Crystal	Symmetry	Case	experimental value	Theory	Remark	Result
GeTe2	Fdd2	-3% biaxial strain in the (001) plane	-	GLLB-SC	-	calculated smallest direct gap 1.179 eV
Zn2Sn2S3Se	Cm	-	-	HISS	-	volume 25.0 Å³ per atom
HfTi2Au	P4/mmm	on the lattice of HfZr2Au	-	DFT (PBEsol)	-	density of states within about 0.2 eV of the Fermi level 1.198 states/eV per atom; mean Fermi velocity 1.938 10⁵ m/s
C3IN	P21/m	-	-	HSE06+D3	-	density 2.539 g/cm³; mean distance to the nearest neighbour 1.343 Å; lattice constant a 5.619 Å; lattice constant b 6.882 Å; lattice constant c 6.001 Å; β of the conventional cell 94.27 °
ordered Hf0.5Ti0.5Rh3	P4/mmm	-	-	HISS+SOC	-	density of states within about 0.2 eV of the Fermi level 0.550 states/eV per atom
Mo7Ag	P4/mmm	-	-	EAM (force field)	-	volume 15.9 Å³ per atom
BeZnSnSiAs4	I-4	-	-	HSE06 hybrid DFT	-	formation energy -0.25 eV per atom
gallium germanium telluride	C2/m	uniaxially strained by +0.75% along [100]	-	rVV10	doubtful: it relaxed to a cell whose proportions differ from the given one's by over 8%	energy relative to the unstrained cell 0.362 meV/atom; uniaxial stress, positive in tension 0.527 GPa
wolframite-type ScNbO4	P2/c	-	-	DFT (PBEsol)	-	shear modulus (Hill average) 65.39 GPa; Young's modulus (Hill average) 174.4 GPa; Poisson's ratio (Hill average) 0.333; longitudinal speed of sound in a polycrystal 7.349 km/s; transverse speed of sound in a polycrystal 3.674 km/s
CuIn	P63/mmc	uniaxially strained by +3% along [1-100]	-	MACE-MPA-0 (machine-learned potential)	-	lowest optical phonon at the zone centre (negative if imaginary) 92.85 cm⁻¹
η-AuSn4	Ccce	uniaxially strained by +1.5% along [100]	-	MACE-MPA-0 (machine-learned potential)	without LO-TO splitting	highest zone-center phonon 122 cm⁻¹
Hf8AlPb3	P422	-	-	DFT (PBEsol)	doubtful	energy of mixing from Hf2Pb and Hf2Al in the I4/mcm structure -29.16 meV/atom
TaCoIr2	I-4m2	-	-	r2SCAN+rVV10	doubtful: it includes the strain energy of another functional's geometry	formation energy -0.38 eV per atom
Tl2MgF4	I4/mmm	-	-	PET-MAD-S 1.6 (machine-learned potential)	without LO-TO splitting	highest zone-center phonon 452 cm⁻¹
MgCo6P4	P-6m2	-	volume = 11.62 Å³/atom (diffraction)	DFT (PBEsol)	-	volume 11.0 Å³ per atom
KHg2InSe4	I222	[100]–[010] shear strain: +1.5%	-	r2SCAN meta-GGA	-	lowest optical phonon at the zone centre (negative if imaginary) 35.74 cm⁻¹; mean electronic relative permittivity 5.796; long-wavelength refractive index (mean over directions) 2.408
Sc3Mn2Zn	P4/mmm	-	-	MACE-MPA-0 (machine-learned potential)	-	shear modulus (Hill average) 31.58 GPa; Young's modulus (Hill average) 80.22 GPa; elastic constant C11 81.83 GPa; elastic constant C12 33.28 GPa; elastic constant C13 54.42 GPa; elastic constant C33 84.41 GPa
magnesium cyanamide	R-3m	-2.4% axial strain along [11-20] at fixed cross-section	-	HLE16	-	calculated smallest direct gap 5.338 eV
ordered In0.5Al0.5Se	P-1	-	-	r2SCAN meta-GGA	-	hole mass (harmonic mean over directions) 0.390 m_e; shear modulus (Hill average) 9.96 GPa; Young's modulus (Hill average) 25.01 GPa; Poisson's ratio (Hill average) 0.255; longitudinal speed of sound in a polycrystal 2.616 km/s; transverse speed of sound in a polycrystal 1.500 km/s
Tl2PdHgI6	C2/m	-	-	r2SCAN meta-GGA	-	mean distance from the I site to its first shell of neighbours 2.639 Å
gallium(II) sulfide	R3m	biaxial ε∥ = +3%, (0001) plane	GaS (P63/mmc): electron mobility = 25 cm²/(V s) (single crystal, 298 K, Hall mobility, n-type, under illumination, photo-Hall effect); unstrained GaS (P63/mmc): hole mobility = 80 cm²/(V s)	PBEsol on HSE06 bands + spin-orbit coupling	-	electron mobility at 300 K (mean over directions) 457.4 cm²/(V s); electron mobility at 300 K (in the strained plane, on average) 474.8 cm²/(V s); electron mobility at 300 K (normal to the strained plane) 422.7 cm²/(V s); hole mobility at 300 K (mean over directions) 81.60 cm²/(V s); hole mobility at 300 K (in the strained plane, on average) 31.66 cm²/(V s); hole mobility at 300 K (normal to the strained plane) 181.5 cm²/(V s)
SrCdF4	Cmc21	-	-	WC	doubtful: it relaxed to a cell whose proportions differ from the given one's by over 8%	formation energy -3.23 eV per atom
Ba4RhAsBrCl	P2/m	uniaxially strained by +2% along [010]	-	SevenNet-0 (machine-learned potential)	-	volume 37.0 Å³ per atom
BaCaSbF	P4/nmm	-	-	DFT (PBEsol)	-	formation energy -2.07 eV per atom
SrLaAuSTe2	Cmcm	biaxial ε∥ = +0.8%, (001) plane	-	HSE06 hybrid DFT	-	calculated smallest direct gap 1.444 eV
MnNi7	Fm-3m	-2.25% biaxial strain in the (001) plane	-	MEAM (force field)	-	lowest optical phonon at the zone centre (negative if imaginary) 149.3 cm⁻¹
Pd2AuIn4	C2/m	[010]–[001] shear strain: +4.5%	-	DFT (PBEsol)	-	density of states within about 0.2 eV of the Fermi level 0.399 states/eV per atom; energy relative to the unstrained cell 4.865 meV/atom; shear stress 1.530 GPa
Ga3AlBi3N	Pmm2	-	-	HSE06 hybrid DFT	-	density of states within about 0.2 eV of the Fermi level 0.246 states/eV per atom
Ag3Sn4	R-3m	-	-	DFT (PBEsol)	-	density of states within about 0.2 eV of the Fermi level 0.449 states/eV per atom
L21 HfCo2Ga	-	-	-	PBEsol+DMFT	-	largest lasting moment of a d shell in the paramagnet 0.406 μB; largest instantaneous moment of a d shell 1.435 μB; mass enhancement of the quasiparticles 1.795
RbYS2	R-3m	-	-	DFT (PBEsol)	-	static dielectric constant 12.0
TlInPd2F6	Fm-3m	-	-	MS0	-	formation energy -1.37 eV per atom